Q: What does optB86b-vdW give for MgCd2SnO4 in Amm2?
A: The calculated VBM–CBM gap is 0.6 eV.

Task: estimate the PBE+U result for Pb3MnV2O9 in Cmcm, orthorhombic.
Answer: formation energy from the elements -2.0 eV per atom

In experiments on LuTaO4 (P2/c) at ambient pressure, the volume is 11.92 Å³/atom (diffraction).
Task: estimate the GGA-PBE result for LuTaO4 in P-4m2, tetragonal (external pressure of 5 GPa).
Answer: average volume per atom 11 Å³ per atom

Task: estimate the r²SCAN result for Tl4C3 in R-3m, rhombohedral.
Answer: N(E) within ~0.2 eV of EF 0.160 states/eV per atom

Task: estimate the GGA-PBE result for LiLaTi2O6 in I-42m, tetragonal (external pressure of 1.5 GPa) (remark: doubtful).
Answer: hole conductivity effective mass (directional harmonic mean) 2.334 mₑ

Experiment gives SiC (phase not stated) an electron mass of 0.6 m_e.
Task: estimate the r²SCAN result for 51R-SiC in R3m.
Answer: electron band mass 0.47 mₑ

Q: What does r²SCAN give for In7AlAs6Sb2 in Pm?
A: The lattice parameter along the a axis is 7.569 Å, the unit-cell parameter b is 4.356 Å, the cell parameter along the c axis is 14.48 Å, the mass density is 5.386 g cm⁻³, the mean nearest-neighbour (NN) spacing is 2.622 Å and the β angle of the conventional unit cell is 100.2 °.

Q: What does GGA-PBE give for MgCdB4C4 in P2/m?
A: The electron band mass is 0.53 mₑ.

Task: estimate the PW91 result for MoSSe in P-3m1, trigonal (remark: doubtful: it includes the strain energy of another functional's geometry).
Answer: formation energy from the elements -0.8 eV per atom

Task: estimate the PBE+D4 result for KLi6BiO6 in R-3m, rhombohedral (under uniaxial strain of +1.5% in the [1-100] direction, other dimensions fixed).
Answer: hole conductivity effective mass (directional harmonic mean) 1.806 mₑ, strain energy 1.036 meV per atom and uniaxial stress (+ tensile, − compressive) 2.007 GPa

Task: estimate the GGA-PBE result for ordered Cd0.5Hg0.5Se0.5Te0.5 in I-4m2, tetragonal.
Answer: formation energy from the elements -0.3 eV per atom

Measurements on BaTiO3 (R3m) find a = 5.656, c = 6.951 Å (rhombohedral, hexagonal axes). Measurements on BaTiO3 (P4mm) find a density of 6.017 g/cm³ (theoretical (fully dense) density).
Task: estimate the GGA-PBEsol result for rhombohedral BaTiO3 in R3m.
Answer: lattice parameter along the a axis 5.650 Å, cell parameter along the c axis 6.941 Å, mass density 6.054 g cm⁻³ and mean nearest-neighbour (NN) spacing 2.068 Å

Task: estimate the PBE0@PBE result for YBi2O4Cl in P4/mmm (+2.25% biaxial strain in the (110) plane).
Answer: calculated lowest direct band-gap energy E_dir 3.515 eV

Q: What does GGA-PBE give for NbMoN2 in P63/mmc, hexagonal?
A: The mass density is 8.650 g cm⁻³, the mean nearest-neighbour (NN) spacing is 2.179 Å, the lattice parameter along the a axis is 2.884 Å, the cell parameter along the c axis is 11.56 Å and the average distance from the Nb site to its 6 nearest neighbors is 2.259 Å.

Q: What does GGA-PBE give for Sr2RuSnO6 in C2/m, monoclinic (under biaxial strain of -1% in the (100) plane)?
A: The lattice parameter along the a axis is 9.874 Å, the unit-cell parameter b is 5.627 Å, the cell parameter along the c axis is 5.713 Å, the mass density is 6.258 g cm⁻³, the mean nearest-neighbour (NN) spacing is 2.110 Å and the shortest bond length from O to its first coordination sphere is 1.998 Å.

Task: estimate the GGA-PBE result for Y2GeSiO7 in Cm, monoclinic (under uniaxial strain of +1.5% in the [001] direction).
Answer: average volume per atom 14 Å³ per atom